* trigonal tellurium: revTPSS lattice constant a 4.414 Å, lattice constant c 6.021 Å; vs experiment: a = 4.46 Å (trigonal)
* hexagonal lutetium manganite (space group P63cm): HSE06 magnetic moment 0.27 μB per atom
* alpha-quartz germanium(IV) oxide (space group P3121): HSE06 computed band gap 5.48 eV; vs experiment: band gap 6.6 eV (hexagonal, quartz type)
* beta-MnS (space group F-43m): r2SCAN+D4 (remark: with HSE06's ε∞) highest phonon at Γ with LO-TO splitting 354 cm⁻¹, LO phonon at Γ 354 cm⁻¹
* sodium iodide (space group Fm-3m): BLYP bulk modulus 13 GPa; vs experiment: bulk modulus 15.1 GPa (NaCl structure, 298 K, adiabatic)
* olivine-type lithium nickel phosphate: HSE06 (remark: the highest polar mode's) TO phonon at Γ 1159 cm⁻¹
* YNiSi3 (space group Cmmm): BEEF-vdW lattice constant a 3.937 Å, lattice constant b 21.056 Å, lattice constant c 3.955 Å; vs experiment: a = 3.93, b = 21.021, c = 3.96 Å (single crystal, single-crystal X-ray diffraction, on the paper's own axes)
* antifluorite rubidium(I) oxide: r2SCAN0 volume 25.0 Å³ per atom; vs experiment: volume 25.52 Å³/atom (diffraction)
* scheelite lithium yttrium tetrafluoride: r2SCAN+rVV10 lattice constant a 5.132 Å, lattice constant c 10.703 Å; vs experiment: a = 5.175, c = 10.74 Å (scheelite type)
* dwornikite (NiSO4·H2O): r2SCAN cohesive energy 4.27 eV per atom
* scheelite-type barium molybdate(VI): PBEsol, at 300 K with vibrations, on the crystal relaxed again in that volume 16.6 Å³ per atom; vs experiment: volume 16.67 Å³/atom (298 K, diffraction)
* spinel zinc iron oxide (space group Fd-3m): PBE+D3 (remark: in its own antiferromagnetic order) magnetic moment 0.00 μB per atom